Compound; Space group; Method; Mean atomic volume [Å³/atom]; experiment
Heusler Mn2VAl; Fm-3m; r2SCAN+D3; 14; -
pyrite-type MnS2; -; SCAN; 18; volume 18.76 Å³/atom (diffraction)
Na3WO4Cl; P4/nmm, No. 129; HSEsol; 16; volume 16.83 Å³/atom (293 K, diffraction)
K2Au2SnS4; P-1, No. 2; rev-vdW-DF2; 27; volume 26.85 Å³/atom (diffraction)
CuAl2O4; Fd-3m, No. 227; r2SCAN; 9; volume 9.33 Å³/atom (diffraction)
matlockite-type BaClF; P4/nmm; revPBE+D3; 24; volume 23.56 Å³/atom (diffraction)
Ni3Sn-type LaAl3; P63/mmc; LDA; 21; -
FeBr2; P-3m1, No. 164; r2SCANh; 27; volume 25.63 Å³/atom (293 K, diffraction)
Co3Al2Si3O12 garnet; -; PBEsol; 9; volume 9.40 Å³/atom (diffraction)
langasite-type Ca3Ga3TaSi2O14; -; optB86b-vdW; 12; volume 12.35 Å³/atom (diffraction)
marcasite-type OsP2; Pnnm, No. 58; AM05; 14; volume 14.45 Å³/atom (120 K, diffraction)
LiBaB9O15; R-3c, No. 167; r2SCAN; 12; volume 11.43 Å³/atom (diffraction)
Heusler Cu2MnIn; -; LAK; 16; volume 15.02 Å³/atom (diffraction)
K6Yb3P5S20; C2/c; PBEsol; 28; -
Tl4CdI6; P4/mnc, No. 128; HSE06; 40; volume 37.20 Å³/atom (293 K, diffraction)
tetragonal ErPO4; -; vdW-DF3-opt2; 12; volume 11.73 Å³/atom (diffraction)
perovskite ErFeO3; -; r2SCAN; 11; volume 11.15 Å³/atom (diffraction)
RhGa3; P4_2/mnm, No. 136; RPBE; 18; RhGa3 (Cmc21): volume 15.56 Å³/atom (diffraction)
defect chalcopyrite HgIn2Se4; -; revPBE+D3; 28; volume 28.00 Å³/atom (diffraction)
FeB-type HfSi; -; r2SCAN+rVV10; 17; volume 16.97 Å³/atom (diffraction)
chalcopyrite AgGaS2; I-42d, No. 122; r2SCAN0; 21; volume 21.30 Å³/atom (diffraction)
CrB-type HfPt; -; revPBE+D3; 18; HfPt (Pm-3m): volume 16.85 Å³/atom (diffraction)
ErSi; Cmcm; revTPSS; 20; volume 20.49 Å³/atom (diffraction)
V5Ge3; I4/mcm, No. 140; RPBE; 14; V5Ge3 (P63/mcm): volume 14.23 Å³/atom (diffraction)
PbHfO3; Pbam; BEEF-vdW; 15; volume 14.10 Å³/atom (100 K, diffraction)
RbOs2O6; Fd-3m, No. 227; rVV10; 15; volume 14.34 Å³/atom (2 K, diffraction)
zinc-blende BeS; F-43m, No. 216; r2SCAN+D4; 14; -
TbVO4; I4_1/amd, No. 141; r2SCAN, at 300 K with vibrations; 14; volume 13.44 Å³/atom (diffraction)
BiMn2O5; Pbam; optB88-vdW; 12; volume 11.59 Å³/atom (diffraction)
3R-LaCuO2; -; revTPSS; 18; volume 18.10 Å³/atom (diffraction)
Cs3Bi2Br9; P-3m1, No. 164; B3LYP; 44; volume 38.79 Å³/atom (diffraction)
B11 ZrAg; -; r2SCAN+D4; 20; volume 19.85 Å³/atom (diffraction)